[PET-OMat-S (machine-learned potential)] diamond cubic silicon (Fd-3m, No. 227): S-wave velocity of the polycrystalline material = 5.118 km s⁻¹, elastic-constant Debye temperature TD = 616.7 K [observed: transverse speed of sound 5.34 km/s, Debye temperature 645 K (compiled low-temperature limit)]
[PET-MAD-S 1.6 (machine-learned potential)] Pb2SSe (Imma): S-wave velocity of the polycrystalline material = 1.783 km s⁻¹, elastic-constant Debye temperature TD = 194.7 K
[PBE+D3] ordered AlP0.5As0.5 (R3m, No. 160): S-wave velocity of the polycrystalline material = 3.831 km s⁻¹, elastic-constant Debye temperature TD = 453.1 K
[LDA] WRu3 (Pmmm): S-wave velocity of the polycrystalline material = 3.474 km s⁻¹, elastic-constant Debye temperature TD = 481.3 K
[PBEsol] Al3 As2 Sb1 (P3m1, No. 156): S-wave velocity of the polycrystalline material = 2.932 km s⁻¹, elastic-constant Debye temperature TD = 332.8 K
[PBEsol] As6 Ga7 P1 (R3, No. 146): S-wave velocity of the polycrystalline material = 2.939 km s⁻¹, elastic-constant Debye temperature TD = 345.0 K
[PBEsol] Cd1 Na2 Se2 (Ibam, No. 72): S-wave velocity of the polycrystalline material = 1.530 km s⁻¹, elastic-constant Debye temperature TD = 172.9 K
[PBE] wurtzite aluminum arsenide: S-wave velocity of the polycrystalline material = 3.272 km s⁻¹, elastic-constant Debye temperature TD = 377.6 K [observed: AlAs (cubic, F-43m): Debye temperature 417 K (300 K)]
[r²SCAN] hcp cobalt: S-wave velocity of the polycrystalline material = 2.937 km s⁻¹, elastic-constant Debye temperature TD = 446.5 K [observed: transverse speed of sound 3 km/s, Debye temperature 440 K (calorimetric, fit at T near theta/2)]
[PET-OMAD-S (machine-learned potential)] SiSn (P63mc): S-wave velocity of the polycrystalline material = 2.541 km s⁻¹, elastic-constant Debye temperature TD = 281.5 K
[PBE] cubic vanadium mononitride: S-wave velocity of the polycrystalline material = 5.115 km s⁻¹, elastic-constant Debye temperature TD = 823.8 K [observed: Debye temperature 420 K (B1, calorimetric, computed per mole of metal atoms, not per mole of all atoms, low-temperature specific heat)]
[PBEsol] ordered Ta0.5Nb0.5N (Imm2, No. 44): S-wave velocity of the polycrystalline material = 4.701 km s⁻¹, elastic-constant Debye temperature TD = 702.3 K